First-principles data

hexagonal SnSSe in P6₃mc, #186, +0.8% (0001) biaxial strain by PBE+D3(BJ) => (0001) out-of-plane strain -0.752 %
CsSnBrI2 perovskite in P4/mmm by PET-MAD-S 1.6 (machine-learned potential) (remark: without LO-TO splitting) => highest Γ-point phonon frequency 56 cm^-1
CuO in P42/mmc by PET-OMat-S (machine-learned potential) (remark: without LO-TO splitting) => highest Γ-point phonon frequency 518 cm^-1 [expt.: CuO (monoclinic tenorite, C2/c): highest zone-centre phonon 633.5 cm⁻¹ (powder, in situ Raman)]
Ru5Pt3Ni2 in P2/m by LDA => V/N 13.1 A^3/atom
rhombohedral AlGa₂InO₆ in R3, #146 by r2SCAN => K_0 214 GPa
hexagonal Pd₄GePb in P6̄m2, #187 by PBEsol => ρ_calc 12.12 g/cm³, average nearest-neighbor distance 2.627 Å, cell length a 4.461 Å, unit cell dimension c 5.611 Å, mean bond length between the Pb site and its 11 nearest neighbours 2.822 Å
trigonal Al₂GaScN₄ in P3m1, #156 by MACE-MPA-0 (machine-learned potential) => K_0 162 GPa
trigonal Cd₂SrAs₂ in P3̄m1, #164, +2.4% biaxial (0001) strain at constant perpendicular cell length by PBEsol (remark: without LO-TO splitting) => highest Γ-point phonon frequency 156 cm^-1
rhombohedral SnSi₄C₅ in R3m, #160 by LDA => electron band mass 0.31 mₑ
1T-VCl₂ by r2SCAN (remark: not the ground state) => electron band mass 1.10 mₑ
trigonal Nb₂TaCN₂ in P3m1, #156, +1.5% (0001) biaxial strain by PBEsol => cell length a 3.007 Å, unit cell dimension c 8.513 Å, ρ_calc 10.13 g/cm³, average nearest-neighbor distance 2.228 Å, shortest Nb nearest-neighbour distance 2.219 Å, longest center-to-vertex distance in the Nb coordination polyhedron 2.268 Å
orthorhombic Pb₂In₃Ag₃ in Pmm2, #25, 4 GPa by PBE => V/N 23.3 A^3/atom
orthorhombic GaSBr in Pmmn, #59 by revPBE+D3 => V/N 23.2 A^3/atom
rhombohedral SnTi₂MnO₆ in R3, #146, +0.5% (0001) biaxial strain by PBEsol => calculated bandgap energy 1.40 eV
YCoGa5 in P4/mmm by r2SCAN => DOS within ~0.2 eV of E_F 0.252 states/eV per atom
tetragonal PbInLa in I4₁md, #109 by LDA => DOS within ~0.2 eV of E_F 0.632 states/eV per atom